Computed values

| crystal | space group | functional | remark | result | experiment |
|---|---|---|---|---|---|
| Fm-3m Ag(100) on Fm-3m RbF(100), fit 2 | - | r2SCAN+rVV10 with HSE06 band edges | this method failed a lab check: a barrier's change between two metals on one substrate | electron barrier 3.20 eV; hole barrier 4.55 eV | - |
| Fd-3m PrMg2(111) on P63mc GaN(10-10) | - | r2SCAN+rVV10 | - | shortest distance across 2.63 Å; interface dipole -0.714 eV | - |
| 1L-PtS2/1L-ZrS2 | - | r2SCAN+rVV10 | - | binding energy 14.2 meV/Å²; spacing 3.30 Å; interface dipole -0.0418 eV | - |
| Fm-3m Pt (111)/R-3 Te4O9 (0001) junction | - | r2SCAN+rVV10 | this method failed a lab check: work of separation | work of separation 0.986 J/m² | - |
| Li-Pt-Al compound Li2PtAl | F-43m | r²SCAN | - | volume 13.6 Å³/atom | volume 13.47 Å³/atom (diffraction) |
| P-6m2 GaSe (0001) on top of P-3m1 La2O3 (0001) | - | r2SCAN+rVV10 with HSE06 band edges | - | valence offset (film less substrate) 0.697 eV; conduction offset (film less substrate) -2.80 eV | - |
| Pm-3m RuAl(100) on Pnma PbCl2(001), fit 4 | - | r2SCAN+rVV10 with HSE06 band edges | this method failed a lab check: a barrier's change between two metals on one substrate | electron barrier 1.18 eV; hole barrier 3.07 eV | - |
| Fddd Ag2SO4 (111) on top of P4_2/mnm SnO2 (100), lattice match 2 | - | r2SCAN+rVV10 with HSE06 band edges | - | valence offset (film less substrate) 1.22 eV; conduction offset (film less substrate) 1.53 eV | - |
| I4/mmm Ba4As2O (001) contacted by Im-3m W (100) | - | r2SCAN+rVV10 with HSE06 band edges | this method failed a lab check: a barrier's change between two metals on one substrate | electron barrier -0.0438 eV; hole barrier 1.18 eV | - |
| Fm-3m Co2FeAl (111)/Pm-3n W (111) junction | - | r2SCAN+rVV10 | - | work of separation 6.34 J/m²; shortest distance across 2.42 Å; contact potential -0.229 eV | - |
| F-43m ZnSe (100) contacted by Fm-3m ThN (100) | - | r2SCAN+rVV10 with HSE06 band edges | this method failed a lab check: a barrier's change between two metals on one substrate | electron barrier 0.381 eV; hole barrier 1.96 eV | - |
| Ag(111) on BaWO4(101) (scheelite structure) | - | r2SCAN+rVV10 with HSE06 band edges | - | electron barrier 2.91 eV | - |